We ran SevenNet-0 (machine-learned potential) on LiAcPH (space group P4/nmm, no. 129) and found that its V/N is 18.1 A^3/atom.
We ran HSE on SrCa3Mg6Ga2 (space group R3m, no. 160) and found that its V/N is 26.9 A^3/atom.
We ran r²SCAN on InAl3P2Sb2 (space group Amm2, no. 38) and found that its V/N is 25.9 A^3/atom.
We ran GGA-PBEsol on BeLiVO4 (space group I-4, no. 82) and found that its V/N is 11.1 A^3/atom.
We ran OFR2 on Na2SnZrTe4 (space group P2/m, no. 10) and found that its V/N is 29.6 A^3/atom.
When WHfTiO6 (space group P312, no. 149) is calculated with HISS, the V/N is 11.1 A^3/atom.
When ZrRh2Cu (space group P4/mmm, no. 123) is calculated with HSE, the V/N is 14.7 A^3/atom.
When Cd5STeSe3 (space group P1) is calculated with PET-OMAD-S (machine-learned potential), the V/N is 28.5 A^3/atom.
We ran r²SCAN on La2AgIn3 (space group P3m1, no. 156) (under an applied pressure of 3 GPa) and found that its V/N is 26.6 A^3/atom.
In experiments on unstrained YPb2 (Cmcm), the volume is 27.77 Å³/atom (diffraction). When YPb2 (space group Cmcm, no. 63) ((100) plane strained biaxially by +0.75%) is calculated with GGA-PBEsol, the V/N is 27.7 A^3/atom.
When MgCu2SiSe4 (Pmn21) is measured, the volume is 21.98 Å³/atom (293 K, diffraction). We ran DFT-LDA on MgCu2SiSe4 (space group I-42m, no. 121) and found that its V/N is 21.3 A^3/atom.
Measurements on CuAl (C2/m) find a volume of 14.03 Å³/atom (diffraction). We ran DFT-LDA on CuAl (space group Pm, no. 6) and found that its V/N is 12.9 A^3/atom.
We ran LAK on SrPbSe2 (space group P4/mmm, no. 123) and found that its V/N is 31.5 A^3/atom.
When Ca3MgAg5La3 (space group Imm2) is calculated with PET-OMAD-S (machine-learned potential), the V/N is 26.4 A^3/atom.
We ran rSCAN on VCo3S4 (space group P-43m) and found that its V/N is 16.5 A^3/atom.
When Mg2La2Ag3AuIn2 (space group C2, no. 5) is calculated with GGA-PBEsol, the V/N is 23.1 A^3/atom.
Experiment gives LiBeAs (P4/nmm) a volume of 14.57 Å³/atom (diffraction). We ran GGA-PBEsol on LiBeAs (space group P63/mmc, no. 194) and found that its V/N is 12.8 A^3/atom.
When ordered Sn0.5Ge0.5O2 (space group I-4m2, no. 119) ((001) plane strained biaxially by -1.6%) is calculated with rigid-ion Morse (force field), the V/N is 11.5 A^3/atom.
We ran rVV10 on Y2SiBr2 (space group R-3m) and found that its V/N is 28.7 A^3/atom.
We ran r²SCAN on TiIrMgAl (space group F-43m, no. 216) and found that its V/N is 15.0 A^3/atom.
We ran PET-OMat-S (machine-learned potential) on ordered Zr0.5Ti0.5Mn2 (space group F-43m, no. 216) and found that its V/N is 13.5 A^3/atom.
We ran PET-MAD-S 1.6 (machine-learned potential) on La6Te4SO (space group C2/m, no. 12) (under an applied pressure of 2 GPa) and found that its V/N is 28.6 A^3/atom.
We ran r²SCAN on RbNa2H2F (space group I4/mmm, no. 139) and found that its V/N is 18.1 A^3/atom.
When SnGe4C (space group I-4m2, no. 119) is calculated with SOGGA, the V/N is 20.2 A^3/atom.